Simulation summary

Formula & Symmetry & Case & Functional & Remark & Result & expt. \\
\hline
Al1 Ga3 O6 & Cm, #8 & - & HSE06@PBE & - & computed band gap 4.48 eV & Al0.5Ga1.5O3 (alloy, monoclinic beta, C2/m): band gap 5.15 eV (film, XPS energy loss onset) \\
Mo3 Te8 V1 & Pm, #6 & substitutional P on the Te site (P_Te) (site 4 of 8), 1 in 16 & DFT (LDA) & - & density of states within about 0.4 eV of the Fermi level 0.435 states/eV per atom & - \\
2H-tantalum disulfide & P63/mmc, #194 & two-dimensional crystal, 4 layers & PBE+D3(BJ) & - & cleavage energy 0.59 J/m² & - \\
As2 Pt1 Zn1(11-20) & R3m, #160 & 4.1 Å film & DFT-PBE & - & computed band gap 0.57 eV & - \\
Si3 Sn1 & P-4m2, #115 & substitutional As on the Sn site (AsSn), 1 in 8 & DFT (LDA) & doubtful: it includes the strain energy of another functional's geometry & substitution energy 0.13 eV & - \\
SnSi5 & P21/m & - & GFN1-xTB (tight binding) & - & bulk modulus 82 GPa & - \\
In1 N3 Sc1 Y1 & Imm2, #44 & - & PET-OMAD-S (machine-learned potential) & - & lowest optical phonon at the zone centre (negative if imaginary) 122.3 cm⁻¹ & - \\
CuPt-type InGaP2 & - & - & DFT-PBEsol & - & computed smallest direct gap 0.555 eV & band gap 1.85 eV (CuPt-ordered, 298 K, ordered alloy, smallest gap observed) \\
C2/c clinoferrosilite (ferrous metasilicate) & - & (001) surface, 7.5 Å film & PBE0 & - & ionization potential 6.00 eV & - \\
sillimanite (Al2SiO5) & Pnma & N substituting for O (next to 1 Si), 1 in 20 & mBJ & - & computed gap between filled and empty levels 4.443 eV & - \\
Li7 Mg1 & P-6m2, #187 & - & DFT-r2SCAN & - & density of states within about 0.4 eV of the Fermi level 0.418 states/eV per atom & - \\
FeB-type titanium monosilicide(100) & Pnma, #62 & 12.8 Å film & DFT (LDA) & - & surface energy 2.74 J/m² & - \\